DFT results

crystal  symmetry  system  theory  result  observed
Co2AlB2  Cmmm  -  r2SCAN  atomic volume 8.8 Å³/atom  -
LiTlPbO$_{4}$  No. 74  -  HSE06  calculated direct band gap 1.97 eV  -
V$_{2}$SiO$_{5}$  No. 70  -  r²SCANh  calculated direct band gap 2.26 eV; density 3.92 g/cc; decomposition energy (negative if stable) -14 meV per atom  -
Cu$_{2}$Pa$_{4}$O$_{11}$  No. 15  -  r²SCAN+U  calculated direct band gap 2.34 eV  -
RhB  No. 187  (11-21) facet  r2SCAN  surface energy 1.52 J m⁻²  -
DyFeB$_{4}$  No. 55  double counting: fixed, bands: r2scan, kelvin: 600, wavelength: 5000  r²SCAN+DMFT at 600 K with a fixed double counting, paramagnetic, from the conductivity under 0.5 eV  DMFT plasma energy from the partial conductivity sum rule with a cutoff of 0.5 eV 3.23 eV  -
cinnabar-type HgSe  No. 154  temperature: 300  r²SCAN+rVV10  largest principal value of the r2SCAN BTE lattice thermal conductivity tensor at 300 K 0.83 W m⁻¹ K⁻¹; directionally averaged lattice thermal conductivity κ$_{l}$ at 300 K for a monoisotopic composition (Peierls–Boltzmann equation, r2SCAN) 0.67 W m⁻¹ K⁻¹; Γ$_{4ph}$/Γ$_{total}$ of heat-carrying phonons at 300 K (r2SCAN, BTE) 27.2 %; mean free path above which phonons carry half of the heat at 300 K (Boltzmann transport, r²SCAN) 11.4 nm; lattice thermal conductivity along the a axis at 300 K from the Boltzmann transport equation with r2SCAN 0.59 W m⁻¹ K⁻¹; lattice contribution to the thermal conductivity along b at 300 K (Boltzmann transport, r2SCAN meta-GGA) 0.59 W m⁻¹ K⁻¹  HgSe (F-43m): thermal conductivity 1 W/(m K) (300 K)
In$_{11}$S$_{16}$  No. 12  -  PBEsol  atomic volume 23.4 Å³/atom  -
K2NiO2  Immm  temperature: 300  Boltzmann equation in PET-MAD, on a structure that the potential relaxed and DFT didn't  coherence fraction κ$_{C}$/κ$_{L}$ at 300 K (MLIP, BTE) 3.68 %; proportion of heat-carrying phonon scattering due to 4-phonon interactions at 300 K (Peierls-Boltzmann equation, machine-learning force field) 18.1 %; Λ$_{50}$ at 300 K (phonon BTE, MLIP) 7.5 nm; MLIP lattice thermal conductivity in the a direction at 300 K from the phonon BTE 1.73 W m⁻¹ K⁻¹; lattice thermal conductivity along the b axis at 300 K from the Boltzmann transport equation with a machine-learning potential 2.99 W m⁻¹ K⁻¹; c-axis lattice thermal conductivity at 300 K from the Boltzmann transport equation with a machine-learned potential 15.02 W m⁻¹ K⁻¹  -
Mg2Hf2(CN2)3N2  R-3m  -  HSE06  calculated electronic band gap 3.76 eV  -
Ca$_{3}$MgO  No. 221  -  linear response in r²SCAN  electron-phonon coupling constant 0.19  -
Tl$_{2}$CdSiTe$_{4}$  No. 121  -  r²SCAN+rVV10  shear elastic modulus 13 GPa; modulus of elasticity 34 GPa  -
WMoO$_{6}$  No. 14  -  r²SCAN+U  high-frequency dielectric constant ε$_{∞}$ 5.36; wavenumber of the softest optical phonon 38 1/cm; highest Γ-point phonon frequency including LO–TO splitting 1052 1/cm; largest principal refractive index 2.52; largest principal Born effective charge of Mo 9.89 e  -
schiavinatoite (NbBO$_{4}$)  -  -  fully quasi-harmonic phonons in HSE06 (with r²SCAN's k-mesh correction)  full-QHA orientation-averaged linear expansion coefficient α$_{L}$ at 300 K with the HSE06 hybrid functional 3.3 ppm/K  -
K3LiSi4  Pnma  temperature: 300  Boltzmann equation in PET-MAD, on a structure that the potential relaxed and DFT didn't  mean lattice thermal conductivity κ$_{L}$ at 300 K (BTE, machine learning potential) 0.60 W m⁻¹ K⁻¹; κ$_{ph}$ at 300 K along the most thermally conductive direction, from the BTE using a machine learning potential (MLP) 0.69 W m⁻¹ K⁻¹; lowest directional lattice thermal conductivity at 300 K from the Boltzmann transport equation with a machine-learning interatomic potential 0.48 W m⁻¹ K⁻¹; ratio of maximum to minimum directional lattice thermal conductivity at 300 K from the Boltzmann transport equation with a machine learning interatomic potential 1.44; average lattice thermal conductivity without isotope scattering at 300 K from the Boltzmann transport equation with a machine-learned interatomic potential 0.61 W m⁻¹ K⁻¹; mean relative phonon linewidth at 300 K (BTE, machine-learning potential) 4.30 %  -
Zn2SnP2Te  I-4m2  (116) surface  r²SCAN+rVV10  VBM depth below vacuum 5.41 eV  -
sulvanite-type Cu$_{3}$VTe$_{4}$  No. 215  temperature: 300, grain: 50  r²SCAN+rVV10  lattice contribution to the c-axis thermal conductivity at 300 K from Boltzmann transport theory at the r2SCAN level 6.87 W m⁻¹ K⁻¹; κ$_{L}$/κ$_{L}$,bulk for 50 nm grains at 300 K (r2SCAN+vdW) 36 %  -
Y$_{2}$Sc$_{4}$O$_{9}$  No. 185  -  r2SCAN  incompressibility 164 GPa  -
Cs2CaCdF6  Fm-3m  -  r²SCAN, Reuss's bound at 300 K  r2SCAN Reuss-averaged bulk modulus at 300 K 55.5 GPa  -
Sr$_{2}$FeTiO$_{6}$  No. 225  -  r2SCAN  formation energy from the elements -2.84 eV atom⁻¹  -
Fe$_{3}$Sn  No. 194  -  OFR2  magnetic moment 1.76 μB per atom  net moment 1.7 μB/atom (at 2 K, by SQUID magnetometry, on a single crystal)
GeICl  No. 62  -  rev-vdW-DF2  atomic volume 30.1 Å³/atom  -
La2YGa3Al2O12  I41/acd  -  r2SCAN  shear elastic modulus 90 GPa; modulus of elasticity 230 GPa  -
Ba3ZrSnO6  R-3  -  r2SCAN  formation energy from the elements -2.78 eV atom⁻¹  -